Simulation summary

F1 O3 Pb2 Sc1 [P4/nmm]
functional: SevenNet-l3i5 (machine-learned potential)
volume per atom: 16.1 Å3/atom

Al1 Pd3 [I4/mmm]
functional: EAM (force field)
remark: doubtful: it relaxed to a cell whose proportions differ from the given one's by over 8%
volume per atom: 15.2 Å3/atom

Hf1 S1 Te1 [P2₁/m]
functional: rev-vdW-DF2
volume per atom: 27.1 Å3/atom

C₂₈H₃₀O₂S₂ [P-1], at 1.5 gigapascals
functional: r2SCAN+D3(BJ)
volume per atom: 8.4 Å3/atom
measured: C28H30O2S2 (P-1) at ambient pressure: volume = 9.95 Å³/atom (293 K, diffraction)

Br4 Hg1 Pb1 Tl2 [C2/m]
functional: SevenNet-l3i5 (machine-learned potential)
remark: doubtful: it relaxed to a cell whose proportions differ from the given one's by over 8%
volume per atom: 38.8 Å3/atom

Cu3 Ge1 Te2 [P6₃/mmc]
functional: vdW-DF3-opt2
volume per atom: 19.6 Å3/atom

In1 S2 Sb1 [R3m]
functional: rVV10
volume per atom: 26.6 Å3/atom

Al5 Cu2 Ir2 Ni1 [Cm], -3% equibiaxial strain in (010)
functional: r2SCAN meta-GGA
volume per atom: 13.6 Å3/atom

Ca2Cd3Cu2 [C2/m]
functional: PET-OMat-S (machine-learned potential)
volume per atom: 22.2 Å3/atom

B2 CoGa [Pm-3m], at 20 GPa
functional: DFT-LDA
volume per atom: 10.4 Å3/atom
measured: CoGa (Pm-3m) at ambient pressure: volume = 11.98 Å³/atom (diffraction)

Fe5 Ir1 [Cmmm]
functional: N12
volume per atom: 11.8 Å3/atom

CdHgOTe [P-4], -0.75% biaxial strain in the (001) plane
functional: MACE-MPA-0+D3(BJ) (machine-learned potential)
volume per atom: 24.3 Å3/atom